Relaxed structures from a DFT study of Fe on Al's site in AlF3 (R-3c)

They can include metastable forms and reference structures, such as a clean host or a free molecule. Learned potentials proposed many of the starting structures, and made any amorphous part.

A periodic cell (Al37F114Fe, atomic moments summing to 4.9 μB), relaxed in r2SCAN:
152
Lattice="0 0 -12.4844 7.326 9.8692 4.1615 12.21 -1.4099 -4.1615" pbc="T T T"
F 12.729 0.061 -15.544
Al 12.214 1.445 -14.536
F 6.321 0.335 -13.521
F 11.193 0.348 -13.525
F 8.755 1.061 -13.525
F 13.637 1.108 -13.476
F 11.77 2.84 -13.512
Al 4.882 0.003 -12.485
Al 9.763 -0.001 -12.477
Al 12.21 4.243 -12.474
F 3.443 -0.351 -11.45
F 10.782 -1.064 -11.442
F 8.333 -0.332 -11.43
F 5.294 1.408 -11.439
F 10.188 1.413 -11.445
F 3.446 3.162 -11.441
F 8.336 3.153 -11.449
F 13.224 3.168 -11.442
F 5.894 3.884 -11.449
F 10.777 3.9 -11.439
F 15.665 3.894 -11.442
F 12.634 5.648 -11.439
F 15.63 7.372 -11.425
F 18.002 8.173 -11.384
Al 4.877 2.823 -10.404
Al 9.767 2.824 -10.405
Al 14.655 2.822 -10.402
Al 17.061 7.036 -10.374
Al 12.21 7.057 -10.402
F 2.03 0.002 -9.364
F 6.894 0.004 -9.368
F 11.796 0 -9.365
F 3.867 1.756 -9.362
F 8.752 1.757 -9.365
F 13.644 1.752 -9.362
F 6.309 2.486 -9.367
F 11.205 2.486 -9.377
F 4.455 4.228 -9.36
F 9.344 4.234 -9.365
F 14.225 4.226 -9.359
F 6.314 5.942 -9.383
F 11.193 5.989 -9.368
F 8.744 6.712 -9.357
F 13.638 6.707 -9.358
F 11.787 8.466 -9.366
F 16.076 5.954 -9.349
F 16.642 8.437 -9.314
Al 2.443 1.414 -8.316
Al 7.314 1.416 -8.333
Al 12.207 1.413 -8.33
Al 4.887 5.64 -8.324
Al 9.769 5.642 -8.322
Al 14.64 5.633 -8.313
F 3.455 0.339 -7.283
F 8.31 0.333 -7.296
F 13.223 0.349 -7.282
F 1.014 1.064 -7.28
F 5.888 1.073 -7.288
F 10.743 1.085 -7.332
F 2.872 2.818 -7.268
F 7.743 2.822 -7.287
F 12.623 2.817 -7.282
F 5.898 4.58 -7.278
F 10.777 4.562 -7.286
F 15.654 4.563 -7.277
F 8.341 5.303 -7.28
F 13.211 5.298 -7.278
F 10.221 7.029 -7.263
F 15.064 7.048 -7.28
F 5.301 7.062 -7.288
F 13.215 8.799 -7.281
F 8.341 8.683 -7.222
Al 9.74 0.022 -6.271
Al 0 0 -6.242
Al 4.888 -0.002 -6.244
Al 7.332 4.233 -6.243
Al 12.204 4.226 -6.241
Al 9.796 8.438 -6.213
Al 14.648 8.461 -6.241
F 11.195 -0.224 -5.263
F 6.321 -0.34 -5.204
F 4.472 1.411 -5.204
F 9.315 1.43 -5.222
F 14.235 1.397 -5.196
F 6.325 3.161 -5.206
F 11.195 3.156 -5.204
F 3.882 3.896 -5.207
F 8.759 3.897 -5.198
F 13.638 3.879 -5.207
F 6.912 5.642 -5.202
F 11.793 5.637 -5.197
F 16.664 5.641 -5.216
F 8.793 7.374 -5.153
F 13.648 7.386 -5.197
F 18.522 7.395 -5.204
F 6.313 8.11 -5.203
F 11.226 8.126 -5.189
F 16.081 8.12 -5.201
Al 4.896 2.826 -4.171
Al 9.767 2.817 -4.162
Al 14.649 2.819 -4.161
Al 7.329 7.046 -4.155
Al 12.222 7.043 -4.152
Al 17.093 7.045 -4.169
F 2.894 0.022 -3.17
F 7.749 -0.007 -3.119
F 10.792 1.747 -3.127
F 5.898 1.752 -3.127
F 3.46 2.505 -3.135
F 8.343 2.47 -3.117
F 13.221 2.517 -3.102
F 5.311 4.233 -3.126
F 10.192 4.225 -3.12
F 15.081 4.231 -3.125
F 8.331 5.973 -3.107
F 13.227 5.973 -3.117
F 5.892 6.707 -3.122
F 10.784 6.702 -3.12
F 15.669 6.703 -3.122
F 7.74 8.459 -3.119
F 12.642 8.455 -3.116
F 17.506 8.457 -3.12
Al 2.475 1.423 -2.11
Al 7.325 1.402 -2.082
Al 4.881 5.637 -2.082
Al 9.769 5.636 -2.079
Al 14.659 5.636 -2.08
F 1.534 0.286 -1.101
F 3.906 1.087 -1.06
F 11.203 8.791 -1.054
F 6.902 2.811 -1.045
F 3.871 4.565 -1.042
F 8.759 4.559 -1.046
F 13.642 4.575 -1.035
F 6.312 5.291 -1.042
F 11.2 5.307 -1.036
F 16.09 5.297 -1.044
F 9.348 7.046 -1.039
F 14.242 7.051 -1.046
F 16.093 8.809 -1.034
F 8.754 9.523 -1.042
Fe 0 0 0
Al 7.326 4.216 -0.01
Al 9.773 8.46 -0.007
Al 14.654 8.457 0
F 7.766 5.619 1.027
F 5.899 7.352 0.991
F 10.781 7.398 1.04
F 8.343 8.111 1.041
F 13.215 8.124 1.037
Al 7.321 7.014 2.051
F 6.807 8.398 3.06

A periodic cell (Al15F48Fe, charge +2, net moment 3 μB), relaxed in HSE06:
64
Lattice="-4.884 -8.4593 0 -9.768 0 0 -4.884 -2.8198 -8.323" pbc="T T T"
Al -14.651 -11.277 -8.321
Al -12.209 -7.047 -8.321
Al -7.324 -7.047 -8.321
Fe -4.883 -2.818 -8.321
F -9.216 -9.967 -7.317
F -14.287 -9.88 -7.278
F -16.064 -8.062 -7.28
F -11.141 -8.143 -7.323
F -13.602 -7.431 -7.28
F -8.746 -7.424 -7.254
F -11.823 -5.63 -7.252
F -6.911 -5.576 -7.321
F -13.79 -3.951 -7.32
F -8.731 -3.861 -7.253
F -11.25 -3.196 -7.324
F -6.294 -2.997 -7.319
Al -14.651 -8.457 -6.237
Al -9.803 -8.358 -6.169
Al -7.392 -4.308 -6.168
Al -12.105 -4.245 -6.168
F -15.692 -9.493 -5.194
F -10.784 -9.518 -5.242
F -13.232 -8.841 -5.195
F -8.38 -8.805 -5.196
F -15.027 -7.035 -5.196
F -10.29 -6.995 -5.188
F -8.327 -5.411 -5.186
F -13.202 -5.253 -5.195
F -5.897 -4.577 -5.241
F -10.681 -4.503 -5.187
F -7.717 -2.852 -5.197
F -12.619 -2.815 -5.243
Al -12.209 -9.867 -4.16
Al -7.325 -9.867 -4.159
Al -9.767 -5.637 -4.159
Al -4.883 -5.637 -4.16
F -6.914 -8.46 -3.076
F -11.817 -8.422 -3.122
F -8.852 -6.771 -3.132
F -13.636 -6.697 -3.077
F -6.331 -6.021 -3.123
F -11.206 -5.864 -3.133
F -9.243 -4.279 -3.13
F -4.506 -4.239 -3.122
F -11.153 -2.47 -3.123
F -6.302 -2.434 -3.124
F -8.749 -1.756 -3.077
F -3.841 -1.781 -3.124
Al -12.141 -6.966 -2.151
Al -7.429 -7.029 -2.15
Al -9.73 -2.916 -2.15
Al -4.883 -2.817 -2.082
F -10.802 -7.414 -1.066
F -7.71 -5.644 -1.067
F -10.787 -3.851 -1.065
F -13.24 -8.276 -1
F -8.283 -8.079 -0.995
F -5.743 -7.323 -0.999
F -12.622 -5.699 -0.998
F -5.931 -3.844 -1.038
F -3.469 -3.213 -1.039
F -8.392 -3.131 -0.996
F -5.246 -1.395 -1.04
F -10.318 -1.308 -1.002

A periodic cell (Al15F48Fe, charge +1, net moment 4 μB), relaxed in HSE06 with forces of up to 0.16 eV/Å left:
64
Lattice="-4.884 -8.4593 0 -9.768 0 0 -4.884 -2.8198 -8.323" pbc="T T T"
Al -14.651 -11.277 -8.321
Fe -9.764 -11.276 -8.321
Al -12.209 -7.047 -8.321
Al -7.325 -7.047 -8.32
F -14.264 -9.875 -7.274
F -9.272 -9.947 -7.312
F -11.164 -8.157 -7.321
F -16.068 -8.083 -7.283
F -13.614 -7.413 -7.277
F -8.756 -7.436 -7.275
F -6.924 -5.61 -7.299
F -13.667 -3.976 -7.258
F -8.764 -3.878 -7.256
F -11.229 -3.185 -7.311
F -6.358 -3.094 -7.259
F -11.776 -5.664 -7.249
Al -14.65 -8.456 -6.238
Al -9.802 -8.397 -6.196
Al -12.164 -4.25 -6.208
Al -7.362 -4.257 -6.202
F -15.682 -9.502 -5.196
F -10.787 -9.539 -5.246
F -13.227 -8.828 -5.198
F -8.374 -8.822 -5.214
F -15.041 -7.041 -5.201
F -10.247 -7.022 -5.196
F -8.333 -5.353 -5.195
F -13.191 -5.288 -5.167
F -5.889 -4.573 -5.228
F -10.73 -4.535 -5.192
F -12.61 -2.819 -5.214
F -7.752 -2.846 -5.163
Al -12.209 -9.867 -4.159
Al -7.324 -9.867 -4.159
Al -9.767 -5.638 -4.16
Al -4.883 -5.637 -4.159
F -11.78 -8.43 -3.153
F -6.342 -5.985 -3.151
F -6.923 -8.455 -3.104
F -13.644 -6.7 -3.09
F -8.802 -6.738 -3.127
F -11.2 -5.921 -3.125
F -9.289 -4.252 -3.123
F -4.491 -4.233 -3.117
F -11.161 -2.453 -3.104
F -6.305 -2.447 -3.122
F -3.851 -1.773 -3.122
F -8.746 -1.737 -3.073
Al -12.171 -7.017 -2.118
Al -7.37 -7.024 -2.111
Al -9.733 -2.876 -2.123
Al -4.883 -2.818 -2.08
F -13.171 -8.18 -1.06
F -10.769 -7.396 -1.063
F -5.868 -7.3 -1.06
F -7.759 -5.609 -1.071
F -8.305 -8.09 -1.008
F -12.607 -5.663 -1.02
F -5.919 -3.862 -1.042
F -10.777 -3.838 -1.043
F -3.464 -3.191 -1.036
F -8.37 -3.119 -0.999
F -5.269 -1.399 -1.045
F -10.262 -1.326 -1.005

A periodic cell (Al15F48Fe, net moment 5 μB), relaxed in HSE06:
64
Lattice="-4.884 -8.4593 0 -9.768 0 0 -4.884 -2.8198 -8.323" pbc="T T T"
F -14.252 -9.876 -7.276
F -16.075 -8.097 -7.277
F -11.175 -8.125 -7.304
F -13.624 -7.408 -7.279
F -8.745 -7.356 -7.259
F -11.764 -5.667 -7.258
F -6.909 -5.617 -7.304
F -8.791 -3.898 -7.259
F -11.215 -3.179 -7.305
F -9.247 -9.808 -7.225
F -13.636 -4.006 -7.224
F -6.417 -3.106 -7.227
Al -14.65 -8.459 -6.244
Al -9.761 -8.43 -6.223
Al -12.185 -4.249 -6.222
Al -7.352 -4.24 -6.223
F -15.675 -9.506 -5.204
F -10.787 -9.527 -5.222
F -13.229 -8.824 -5.206
F -8.349 -8.765 -5.15
F -15.042 -7.046 -5.207
F -10.217 -7.034 -5.2
F -8.332 -5.332 -5.2
F -10.748 -4.552 -5.2
F -5.888 -4.581 -5.223
F -12.621 -2.809 -5.224
F -7.766 -2.849 -5.151
F -13.18 -5.302 -5.148
Al -14.65 -5.64 -4.163
Al -9.766 -5.64 -4.163
Al -12.208 -1.41 -4.163
Al -7.324 -1.41 -4.163
F -11.765 -8.43 -3.174
F -6.351 -5.977 -3.176
F -11.183 -2.515 -3.175
F -6.911 -8.47 -3.101
F -13.643 -6.698 -3.102
F -8.783 -6.728 -3.126
F -11.199 -5.947 -3.126
F -9.315 -4.246 -3.125
F -4.489 -4.233 -3.119
F -6.303 -2.455 -3.12
F -8.744 -1.752 -3.103
F -3.856 -1.774 -3.121
Al -12.179 -7.039 -2.102
Al -7.347 -7.03 -2.103
Al -9.771 -2.85 -2.103
Al -4.882 -2.82 -2.082
F -13.115 -8.173 -1.099
F -10.741 -7.382 -1.067
F -5.895 -7.274 -1.101
F -7.767 -5.612 -1.068
F -10.787 -3.923 -1.067
F -10.285 -1.471 -1.101
F -8.317 -8.101 -1.02
F -12.623 -5.662 -1.022
F -5.908 -3.871 -1.046
F -8.357 -3.154 -1.022
F -3.457 -3.183 -1.048
F -5.279 -1.403 -1.05
Al -12.208 -4.23 -0.001
Al -7.324 -4.23 -0.001
Fe -9.766 0 -0.001
Al -4.882 0 -0.001

A periodic cell (Al15F48Fe, charge -1, net moment 4 μB), relaxed in HSE06:
64
Lattice="-4.884 -8.4593 0 -9.768 0 0 -4.884 -2.8198 -8.323" pbc="T T T"
F -14.252 -9.876 -7.272
F -16.079 -8.099 -7.27
F -11.176 -8.127 -7.306
F -13.625 -7.406 -7.272
F -8.744 -7.306 -7.251
F -11.727 -5.69 -7.25
F -6.904 -5.62 -7.305
F -8.817 -3.911 -7.254
F -11.216 -3.18 -7.31
F -9.15 -9.748 -7.173
F -13.638 -4.116 -7.176
F -6.478 -3.075 -7.178
Al -14.651 -8.459 -6.246
Al -9.742 -8.442 -6.234
Al -12.209 -4.256 -6.234
Al -7.344 -4.224 -6.233
F -15.676 -9.501 -5.21
F -10.793 -9.531 -5.224
F -13.233 -8.828 -5.211
F -15.038 -7.048 -5.212
F -10.209 -7.036 -5.203
F -8.333 -5.322 -5.204
F -10.757 -4.558 -5.203
F -5.878 -4.582 -5.225
F -12.629 -2.801 -5.23
F -8.346 -8.725 -5.096
F -13.151 -5.322 -5.098
F -7.789 -2.862 -5.112
Al -14.65 -5.64 -4.162
Al -9.766 -5.639 -4.163
Al -12.208 -1.41 -4.163
Al -7.324 -1.41 -4.163
F -11.743 -8.417 -3.213
F -6.381 -5.957 -3.228
F -11.185 -2.554 -3.229
F -6.903 -8.478 -3.095
F -13.653 -6.697 -3.101
F -8.775 -6.721 -3.123
F -11.198 -5.957 -3.122
F -9.322 -4.243 -3.123
F -4.493 -4.231 -3.114
F -6.298 -2.451 -3.114
F -3.855 -1.778 -3.116
F -8.739 -1.749 -3.101
Al -12.187 -7.055 -2.093
Al -7.323 -7.023 -2.092
Al -9.79 -2.837 -2.091
Al -4.88 -2.82 -2.079
F -10.382 -1.532 -1.153
F -13.053 -8.204 -1.147
F -10.714 -7.368 -1.071
F -5.894 -7.164 -1.149
F -7.805 -5.589 -1.075
F -10.788 -3.974 -1.075
F -5.907 -3.873 -1.053
F -3.452 -3.179 -1.055
F -5.28 -1.403 -1.053
F -8.316 -8.098 -1.016
F -12.627 -5.659 -1.02
F -8.355 -3.152 -1.019
Al -12.208 -4.229 -0.001
Al -7.324 -4.23 -0.001
Fe -9.766 0 -0.001
Al -4.882 0 -0.001

A periodic cell (Al15F48Fe, charge +3), relaxed in HSE06:
64
Lattice="-4.884 -8.4593 0 -9.768 0 0 -4.884 -2.8198 -8.323" pbc="T T T"
Al -12.211 -7.051 -8.322
F -14.288 -9.88 -7.274
F -9.256 -9.944 -7.316
F -16.047 -8.055 -7.29
F -11.123 -8.135 -7.348
F -13.594 -7.44 -7.267
F -11.822 -5.646 -7.256
F -6.904 -5.572 -7.34
F -13.748 -3.927 -7.32
F -8.74 -3.856 -7.255
F -11.254 -3.199 -7.338
F -6.288 -3.053 -7.316
F -8.723 -7.418 -7.244
Al -14.651 -8.461 -6.232
Al -9.792 -8.375 -6.18
Al -7.383 -4.29 -6.181
Al -12.121 -4.249 -6.182
F -10.798 -9.528 -5.263
F -15.701 -9.495 -5.213
F -13.248 -8.848 -5.187
F -8.384 -8.813 -5.179
F -15.03 -7.041 -5.204
F -10.275 -7.01 -5.197
F -8.322 -5.391 -5.196
F -13.206 -5.256 -5.189
F -5.885 -4.574 -5.248
F -10.7 -4.514 -5.196
F -12.627 -2.809 -5.249
F -7.718 -2.846 -5.188
Al -12.206 -9.865 -4.16
Al -14.651 -5.644 -4.164
Al -9.765 -5.639 -4.162
Al -12.207 -1.411 -4.163
F -6.905 -8.47 -3.078
F -11.805 -8.431 -3.135
F -8.832 -6.766 -3.13
F -13.64 -6.702 -3.08
F -6.328 -6.021 -3.138
F -11.208 -5.884 -3.128
F -9.256 -4.269 -3.127
F -4.505 -4.241 -3.123
F -11.148 -2.469 -3.147
F -6.288 -2.436 -3.136
F -8.726 -1.757 -3.057
F -3.833 -1.786 -3.116
Al -12.145 -6.99 -2.144
Al -7.409 -7.03 -2.145
Al -9.742 -2.903 -2.145
Al -4.883 -2.817 -2.095
F -10.789 -7.419 -1.067
F -7.71 -5.635 -1.069
F -10.81 -3.86 -1.081
F -5.947 -3.835 -1.063
F -13.24 -8.222 -1.008
F -8.277 -8.082 -0.989
F -5.783 -7.355 -1.008
F -12.63 -5.706 -0.987
F -3.49 -3.231 -1.037
F -8.411 -3.142 -0.974
F -5.237 -1.4 -1.047
F -10.277 -1.332 -1.013
Fe -14.648 -8.459 -0.001
Al -9.766 -8.456 -0.001
Al -12.208 -4.232 0

A periodic cell (Al15F48Fe, charge +3, net moment 2 μB), relaxed in HSE06:
64
Lattice="-4.884 -8.4593 0 -9.768 0 0 -4.884 -2.8198 -8.323" pbc="T T T"
F -9.221 -9.964 -7.317
F -14.294 -9.87 -7.281
F -16.045 -8.06 -7.293
F -11.116 -8.133 -7.348
F -13.586 -7.442 -7.263
F -11.823 -5.64 -7.259
F -6.92 -5.582 -7.334
F -13.786 -3.95 -7.323
F -11.244 -3.203 -7.329
F -6.293 -3.007 -7.324
F -8.718 -7.432 -7.239
F -8.733 -3.852 -7.25
Al -14.649 -8.46 -6.235
Al -9.802 -8.363 -6.17
Al -7.392 -4.31 -6.17
Al -12.104 -4.248 -6.17
F -10.807 -9.519 -5.262
F -15.701 -9.492 -5.214
F -13.243 -8.842 -5.189
F -8.398 -8.816 -5.182
F -15.024 -7.048 -5.201
F -10.291 -7.003 -5.196
F -8.327 -5.414 -5.192
F -13.204 -5.255 -5.196
F -5.895 -4.589 -5.249
F -10.681 -4.506 -5.19
F -7.714 -2.851 -5.19
F -12.616 -2.812 -5.24
Al -17.092 -9.868 -4.163
Al -14.65 -5.639 -4.162
Al -9.766 -5.64 -4.162
Al -7.323 -1.41 -4.163
F -6.916 -8.466 -3.086
F -11.819 -8.427 -3.137
F -8.851 -6.773 -3.135
F -13.638 -6.69 -3.076
F -6.328 -6.024 -3.128
F -11.206 -5.866 -3.132
F -9.241 -4.276 -3.129
F -4.507 -4.231 -3.126
F -11.132 -2.462 -3.144
F -6.287 -2.436 -3.138
F -8.724 -1.761 -3.064
F -3.828 -1.789 -3.11
Al -12.142 -6.969 -2.155
Al -7.428 -7.031 -2.154
Al -9.729 -2.916 -2.154
Al -4.882 -2.82 -2.09
F -10.799 -7.428 -1.076
F -7.71 -5.64 -1.065
F -10.813 -3.847 -1.086
F -5.942 -3.839 -1.061
F -13.238 -8.273 -1.003
F -8.286 -8.077 -0.995
F -5.746 -7.33 -1.002
F -12.612 -5.696 -0.991
F -3.484 -3.216 -1.033
F -8.415 -3.147 -0.977
F -5.24 -1.409 -1.045
F -10.31 -1.315 -1.009
Al -12.209 -4.229 -0.002
Al -7.322 -4.23 -0.003
Fe -9.764 -0.001 -0.001
Al -4.882 -0.001 -0.002

A periodic cell (Al15F48Fe, charge +3), relaxed in DD-RSH-CAM with forces of up to 0.17 eV/Å left:
64
Lattice="-4.884 -8.4593 0 -9.768 0 0 -4.884 -2.8198 -8.323" pbc="T T T"
Al -12.211 -7.048 -8.32
F -11.062 -7.996 -7.351
F -14.43 -9.865 -7.281
F -9.422 -9.897 -7.3
F -15.97 -7.938 -7.291
F -13.522 -7.572 -7.262
F -11.951 -5.659 -7.257
F -7.059 -5.59 -7.345
F -13.63 -3.801 -7.32
F -11.16 -3.318 -7.335
F -6.248 -3.2 -7.295
F -8.634 -7.532 -7.234
F -8.684 -3.721 -7.245
Al -14.655 -8.454 -6.231
Al -9.777 -8.42 -6.21
Al -7.351 -4.26 -6.211
Al -12.164 -4.243 -6.203
F -10.887 -9.41 -5.26
F -5.942 -4.707 -5.251
F -15.781 -9.362 -5.231
F -13.339 -8.996 -5.193
F -8.455 -8.93 -5.158
F -14.883 -7.054 -5.2
F -10.101 -7.036 -5.207
F -8.388 -5.23 -5.205
F -13.278 -5.149 -5.18
F -10.804 -4.65 -5.198
F -12.488 -2.794 -5.245
F -7.58 -2.85 -5.16
Al -12.207 -9.867 -4.161
Al -14.65 -5.641 -4.165
Al -9.765 -5.638 -4.163
Al -12.209 -1.413 -4.16
F -11.945 -8.43 -3.162
F -11.073 -2.348 -3.17
F -7.041 -8.485 -3.083
F -13.585 -6.564 -3.072
F -8.723 -6.629 -3.129
F -6.254 -6.125 -3.146
F -11.141 -6.046 -3.12
F -9.427 -4.243 -3.118
F -4.65 -4.225 -3.125
F -6.21 -2.307 -3.128
F -8.639 -1.872 -3.059
F -3.761 -1.91 -3.103
Al -12.176 -7.021 -2.116
Al -7.363 -7.036 -2.126
Al -9.759 -2.863 -2.114
Al -4.875 -2.817 -2.096
F -10.843 -7.545 -1.075
F -7.575 -5.618 -1.07
F -10.895 -3.749 -1.089
F -6.016 -3.705 -1.07
F -13.282 -8.077 -1.03
F -8.374 -7.959 -0.992
F -5.902 -7.476 -1.008
F -12.47 -5.69 -0.977
F -3.58 -3.367 -1.031
F -8.467 -3.281 -0.976
F -10.107 -1.382 -1.026
F -5.099 -1.414 -1.043
Fe -4.884 -8.459 -0.003
Al -12.204 -4.228 -0.001
Al -4.885 -0.001 -0.002

A periodic cell (Al15F48Fe, charge +3, net moment 6 μB), relaxed in DD-RSH-CAM with forces of up to 0.13 eV/Å left:
64
Lattice="-4.884 -8.4593 0 -9.768 0 0 -4.884 -2.8198 -8.323" pbc="T T T"
Al -17.086 -7.052 -8.32
Al -12.421 -7.121 -8.147
F -14.143 -9.828 -7.388
F -9.444 -9.851 -7.25
F -11.173 -7.97 -7.28
F -8.717 -7.492 -7.322
F -11.937 -5.63 -7.341
F -7.058 -5.623 -7.288
F -13.648 -3.795 -7.342
F -8.732 -3.731 -7.31
F -11.131 -3.283 -7.316
F -6.307 -3.249 -7.272
F -15.994 -8.026 -7.23
F -13.716 -7.415 -7.097
Al -9.751 -8.41 -6.203
Al -12.154 -4.246 -6.189
Al -7.361 -4.241 -6.204
Al -14.769 -8.25 -5.995
F -15.675 -9.507 -5.282
F -13.333 -5.211 -5.286
F -10.85 -9.389 -5.213
F -13.35 -8.868 -5.179
F -8.333 -8.862 -5.238
F -10.073 -7.027 -5.205
F -8.417 -5.188 -5.207
F -10.835 -4.676 -5.188
F -5.982 -4.626 -5.153
F -12.525 -2.817 -5.223
F -7.659 -2.776 -5.242
F -15.16 -6.975 -4.991
Al -12.206 -9.867 -4.164
Al -17.024 -9.827 -4.214
Al -9.762 -5.641 -4.162
Al -4.891 -5.558 -4.108
F -6.901 -8.384 -3.17
F -4.431 -4.14 -3.212
F -11.122 -2.355 -3.153
F -6.182 -2.426 -3.172
F -3.739 -1.642 -3.154
F -11.901 -8.469 -3.114
F -8.695 -6.61 -3.137
F -13.568 -6.544 -3.112
F -11.112 -6.088 -3.119
F -9.457 -4.254 -3.12
F -8.647 -1.892 -3.092
F -6.234 -5.937 -2.926
Al -4.696 -2.72 -2.308
Al -12.171 -7.026 -2.114
Al -7.383 -7.044 -2.125
Al -9.758 -2.867 -2.123
F -8.41 -8.143 -1.12
F -13.227 -8.026 -1.055
F -5.848 -4.155 -1.145
F -3.562 -3.294 -1.095
F -5.305 -1.649 -1.076
F -10.076 -1.43 -1.074
F -10.784 -7.556 -1.028
F -5.906 -7.487 -0.978
F -12.445 -5.661 -1.016
F -10.835 -3.763 -1.028
F -8.358 -3.357 -1.029
F -7.704 -5.731 -0.896
Al -4.939 -0.257 -0.171
Fe -4.883 -8.458 -0.002

A periodic cell (Al15F48Fe, charge +2, net moment 3 μB), relaxed in DD-RSH-CAM:
64
Lattice="-4.884 -8.4593 0 -9.768 0 0 -4.884 -2.8198 -8.323" pbc="T T T"
Al -14.651 -11.277 -8.321
Fe -9.766 -11.277 -8.321
Al -12.209 -7.047 -8.321
Al -7.325 -7.047 -8.321
F -9.269 -9.97 -7.319
F -14.442 -9.881 -7.281
F -11.065 -8.047 -7.345
F -15.988 -7.927 -7.282
F -13.524 -7.565 -7.283
F -7.033 -5.558 -7.344
F -13.766 -3.904 -7.321
F -11.205 -3.31 -7.347
F -6.264 -3.043 -7.32
F -8.67 -7.521 -7.225
F -11.946 -5.648 -7.221
F -8.686 -3.746 -7.223
Al -14.651 -8.457 -6.239
Al -9.797 -8.353 -6.164
Al -12.103 -4.253 -6.164
Al -7.4 -4.306 -6.164
F -10.861 -9.429 -5.271
F -5.935 -4.689 -5.272
F -12.502 -2.792 -5.274
F -15.774 -9.355 -5.198
F -13.309 -8.98 -5.2
F -8.463 -8.893 -5.157
F -14.867 -7.033 -5.201
F -10.194 -6.995 -5.186
F -8.375 -5.328 -5.183
F -13.238 -5.138 -5.156
F -10.729 -4.585 -5.185
F -7.599 -2.879 -5.157
Al -12.209 -9.867 -4.159
Al -7.325 -9.867 -4.159
Al -9.767 -5.637 -4.16
Al -4.882 -5.637 -4.159
F -11.934 -8.395 -3.162
F -6.295 -6.137 -3.162
F -11.071 -2.381 -3.162
F -8.805 -6.688 -3.134
F -11.159 -5.946 -3.136
F -9.339 -4.279 -3.132
F -4.666 -4.242 -3.117
F -6.224 -2.295 -3.119
F -3.76 -1.918 -3.12
F -7.031 -8.482 -3.045
F -13.598 -6.586 -3.047
F -8.673 -1.845 -3.047
Al -12.133 -6.968 -2.155
Al -7.431 -7.021 -2.155
Al -9.736 -2.921 -2.154
Al -4.882 -2.817 -2.079
F -10.847 -7.528 -1.096
F -7.588 -5.627 -1.097
F -10.863 -3.754 -1.094
F -13.268 -8.233 -0.999
F -8.329 -7.964 -0.972
F -5.767 -7.372 -0.997
F -12.5 -5.717 -0.975
F -6.01 -3.709 -1.036
F -3.545 -3.347 -1.037
F -8.469 -3.228 -0.973
F -5.091 -1.394 -1.038
F -10.264 -1.305 -1

A periodic cell (Al15F48Fe, charge +1, net moment 4 μB), relaxed in DD-RSH-CAM:
64
Lattice="-4.884 -8.4593 0 -9.768 0 0 -4.884 -2.8198 -8.323" pbc="T T T"
Al -14.651 -11.277 -8.321
Fe -9.768 -11.277 -8.32
Al -12.209 -7.047 -8.321
Al -7.325 -7.047 -8.321
F -14.404 -9.873 -7.276
F -9.383 -9.94 -7.331
F -11.093 -8.051 -7.327
F -16 -7.963 -7.284
F -13.545 -7.534 -7.279
F -8.685 -7.542 -7.262
F -7.058 -5.612 -7.3
F -13.594 -3.866 -7.258
F -11.163 -3.297 -7.314
F -6.295 -3.205 -7.25
F -11.899 -5.675 -7.235
F -8.706 -3.763 -7.244
Al -14.651 -8.456 -6.239
Al -9.792 -8.387 -6.19
Al -12.164 -4.252 -6.207
Al -7.363 -4.253 -6.201
F -10.854 -9.433 -5.258
F -15.754 -9.38 -5.197
F -13.3 -8.949 -5.196
F -8.443 -8.925 -5.202
F -14.902 -7.042 -5.202
F -10.122 -7.022 -5.192
F -13.25 -5.176 -5.159
F -8.392 -5.244 -5.19
F -5.947 -4.687 -5.234
F -10.792 -4.643 -5.19
F -7.629 -2.85 -5.153
F -12.48 -2.812 -5.219
Al -12.209 -9.867 -4.159
Al -7.325 -9.867 -4.159
Al -9.766 -5.637 -4.159
Al -4.883 -5.637 -4.159
F -11.905 -8.424 -3.167
F -6.283 -6.099 -3.159
F -7.053 -8.462 -3.1
F -13.586 -6.588 -3.084
F -8.74 -6.632 -3.129
F -11.142 -6.031 -3.13
F -9.411 -4.252 -3.127
F -4.63 -4.233 -3.116
F -11.09 -2.348 -3.117
F -6.234 -2.325 -3.123
F -3.78 -1.894 -3.121
F -8.68 -1.84 -3.06
Al -12.169 -7.021 -2.118
Al -7.369 -7.022 -2.112
Al -9.741 -2.887 -2.129
Al -4.883 -2.818 -2.08
F -13.238 -8.07 -1.068
F -10.828 -7.512 -1.075
F -5.939 -7.408 -1.061
F -7.634 -5.6 -1.083
F -10.848 -3.732 -1.056
F -8.371 -7.978 -1.005
F -12.476 -5.662 -1.018
F -5.988 -3.741 -1.04
F -3.534 -3.312 -1.034
F -8.44 -3.222 -0.992
F -5.13 -1.402 -1.042
F -10.149 -1.334 -0.988
